Computed values

AlZn2Ag3 (space group Cmmm) / PBEsol+D3(BJ) / density of states within about 0.2 eV of the Fermi energy 0.208 states/eV per atom
GeTiO4 (space group Cc), -1% biaxial strain in the (100) plane / DFT-PBEsol (remark: without LO-TO splitting) / highest optical phonon frequency at Γ 1004 cm-1
ZnYMgCa (space group P4mm) / DFT (r2SCAN) / intrinsic resistivity at 300 K 41.4 micro-ohm cm
VMo3Ta2C3 (space group P3m1) / DFT (r2SCAN) / intrinsic resistivity at 300 K 32.2 micro-ohm cm
Mg3Hf2ZrIr3Al3 (space group Imm2) / DFT-PBEsol / ε(0) 36.3
cubic Laves phase Cr2Nb / DFT-PBEsol (remark: without LO-TO splitting) / highest optical phonon frequency at Γ 416 cm-1
Pb3Se2Te (space group C2/c) / DFT (r2SCAN) / ΔEf -0.61 eV per atom
Ni2GeO4 (space group Fd-3m), at p = 16 GPa / DFT-PBEsol / total magnetic moment per atom 0.57 μB/atom
GaRuZr (space group Imma) / DFT (r2SCAN) / density of states within about 0.2 eV of the Fermi energy 0.963 states/eV per atom / Drude plasma energy ħω_p averaged over directions 3.831 eV / orientationally averaged ρλ figure of merit 11.26 10⁻¹⁶ Ω m²
Al6P5As (space group C222), +1.6% [010] uniaxial strain / DFT (r2SCAN) / lowest Γ-point phonon frequency excluding acoustic modes (imaginary reported as negative) 121.9 cm-1 / directionally averaged lattice thermal conductivity κL at 300 K 50.31 W m-1 K-1 / direction-averaged lattice contribution to the thermal conductivity at 300 K with every element isotopically pure 50.31 W m-1 K-1
Zr2Sn (space group I4/mcm) / DFT-PBEsol / ΔEf -0.51 eV per atom
TaV5Pd4 (space group Cmmm) / DFT (r2SCAN) / calculated density 9.916 g/cm³ / ⟨dNN⟩ 2.594 Å / a 4.332 Å / b 15.37 Å / cell parameter along the c axis 4.333 Å / mean bond length at the Ta site for 14-fold coordination 2.807 Å
r-BS (space group R-3m) / HSE06+D3(BJ) / computed min. direct gap 4.277 eV
Cr3Ta4 (space group P6/mmm), +2.4% [0001] uniaxial strain / hybrid DFT (HSE06) / lowest Γ-point phonon frequency excluding acoustic modes (imaginary reported as negative) 99.80 cm-1
Bi2S2Se (space group C2/m) / rev-vdW-DF2 / computed bandgap energy 0.49 eV
SiGe (space group P3m1), biaxially strained by +4.5% in the (0001) plane, cell otherwise fixed / DFT (r2SCAN) (remark: without LO-TO splitting) / highest optical phonon frequency at Γ 395 cm-1; vs measured: Si0.5Ge0.5 (diamond-type random alloy, Fd-3m): highest zone-centre phonon = 490 cm⁻¹ (film, 300 K, Raman scattering)
InRh3Mg3 (space group R-3m) / DFT (r2SCAN) / density of states within about 0.2 eV of the Fermi energy 0.269 states/eV per atom
Ge13C (space group I-4m2), +1% (001) biaxial strain / hybrid DFT (HSE06) / energy difference ΔE with respect to the unstrained lattice 1.992 meV/atom / average in-plane normal stress (+ tensile, − compressive) 1.486 GPa
BaLaCuSe3 (space group Cmcm) / DFT (r2SCAN) / effective mass of electrons 0.64 m_e
CdO (space group R3m), -2% [0001] uniaxial strain / B3LYP+SOC / computed bandgap energy 1.36 eV; vs measured: unstrained CdO (rock-salt, Fm-3m): band gap = 0.8 eV (298 K, indirect)
Gd3ZrO (space group P-4m2), -3% uniaxial strain along [001] / MACE-MPA-0 (machine-learned potential) / highest Gamma-point phonon wavenumber of the calculated cell 386.2 cm-1 / energy difference ΔE with respect to the unstrained lattice 6.894 meV/atom / uniaxial stress (tension positive) -3.229 GPa
RhSrSi (space group P4/nmm) / DFT-PBEsol / C33 26.10 GPa / C44 25.78 GPa / Poisson's ratio from the Hill-averaged bulk and shear moduli 0.174 / polycrystalline longitudinal elastic wave velocity vl 4.025 km s⁻¹ / transverse sound velocity vt of the polycrystalline aggregate 2.528 km s⁻¹ / Debye characteristic temperature from elastic data 289.6 K
Ta2SrS5O (space group Cm) / DFT (r2SCAN) (remark: without LO-TO splitting) / highest optical phonon frequency at Γ 554 cm-1
WC-type ZrS (space group P-6m2) / PET-MAD-S 1.6 (machine-learned potential) / ΔEf -1.91 eV per atom